C6H6BIO2 (P-1): theory against experiment

Volume
- calculated, HSE06+D3: 12.07 Å³/atom
- calculated, r2SCAN+D3(BJ): 11.72 Å³/atom
- calculated, rVV10: 11.67 Å³/atom
- calculated, PET-OMat-S+D3(BJ) (machine-learned potential): 11.67 Å³/atom
- calculated, r2SCAN+rVV10: 11.57 Å³/atom
- expt.: 12.37 Å³/atom (193 K, diffraction)